Crystal, Symmetry, Case, Theory, Calculated band gap [eV], experiment
orthorhombic ZrSi2, Cmcm, -3% uniaxial strain along [100], r²SCAN, 0.00, "unstrained ZrSi2 (Cmcm): band gap = 0 eV (metallic, no gap)"
rhombohedral La2AsBi, R-3m, -, GGA-PBEsol, 0.00, -
trigonal Sn2TiHfC4, P3m1, -, HSE06, 1.79, -
Sr4O3, P-43m, -, GW (G₀W₀@PBE), 0.74, -
cubic Hf3MgN4, Pm-3m, +2.4% shear strain between [001] and [110], GGA-PBEsol, 0.00, -
monoclinic KCP, Cc, -, TM, 2.37, -
tetragonal Al2CuNiPt2Ti2, P-4m2, -, r²SCAN, 0.00, -
Zr2P2S, I4/mmm, -, HSE12, 0.00, -
monoclinic LaBO3, -, -, MS-PBEl, 4.74, -
monoclinic Sn2BaO3, C2/c, -, r²SCAN, 1.38, -
rhombohedral Al2PtBa, R3m, -, HSE06, 0.00, -
delafossite AgAlO2, R-3m, +2.4% biaxial strain in the (10-10) plane, B1WC, 2.59, "unstrained AgAlO2 (R-3m): optical gap = 3.6 eV (powder, diffuse reflectance)"